Computed values

formula & space group & system & theory & remark & result & expt. \\
\hline
NaCl-type indium(III) phosphide & - & - & RPA@r²SCAN & - & formation energy from the elements -0.1 eV/atom & InP (F-43m): formation enthalpy -0.39 eV/atom (298 K, thermochemical tables) \\
trigonal Be₂SrP₂ & P3̄m1 & - & r²SCAN & - & hole effective mass (harmonic mean over directions) 0.285 m_e & - \\
NaCl-type zinc telluride & - & - & HSE06 & - & average volume per atom 24 Å^3/atom & ZnTe (F-43m): volume 28.22 Å³/atom (diffraction) \\
tetragonal AuCuRh₈ & P4/m & - & PBEsol & - & compression modulus 265 GPa & - \\
tetragonal ordered Zr₀.₅Ti₀.₅CoCuIn & P4̄m2 & +1.6% (110) biaxial strain & HSE12s+SOC & - & average volume per atom 16 Å^3/atom & - \\
Ca4Au2AsP & P2/m & - & r²SCAN & without LO-TO splitting & highest phonon wavenumber at q = 0 (without LO–TO splitting) 265 cm^-1 & - \\
tetragonal CuNiRh & P4mm & - & SevenNet-0 (machine-learned potential) & - & average volume per atom 13 Å^3/atom & - \\
tetragonal V₂ScYO₈ & I4̄m2 & - & PBEsol & - & compression modulus 146 GPa & - \\
tetragonal RhReZr₂ & P4/mmm & - & PBEsol & doubtful & average Fermi velocity 4.575 10⁵ m/s & - \\
L12 Ni₃Ti & - & - & RPA@r²SCAN & - & formation energy from the elements -0.4 eV/atom & Ni3Ti (P63/mmc): formation enthalpy -140.16 kJ/mol (298 K) \\
Cu2HgSnS4 & I-42m & +2% uniaxial strain along [110] & r²SCAN & - & mean ε_trans -0.654 % & - \\
Ca2AlGaTa2O10 & C2 & - & r²SCAN & - & theoretical band gap 4.4 eV & - \\
monoclinic YLa₃TeSe₃At₄ & Cm & - & r²SCAN+D3(BJ) & - & CBM effective mass 1.94 m_e & - \\
orthorhombic Pd₃Zr₃TiHf₂Mg₃ & Cmm2 & - & r²SCAN & - & theoretical density 7.602 g/cc; average nearest-neighbour interatomic distance 2.821 angstrom; a-axis lattice constant 4.578 angstrom; cell length b 13.74 angstrom; unit-cell edge length c 7.438 angstrom; mean separation ⟨d⟩ between hafnium and its 13 closest neighbors 3.037 angstrom & - \\
orthorhombic Pt₃ScLu₂Li₃Ge₃ & Imm2 & - & HSE06 & - & theoretical Eg (direct) 1.251 eV & - \\
Ba2RuH6 & Fm-3m & - & WC & - & theoretical Eg (direct) 2.044 eV & - \\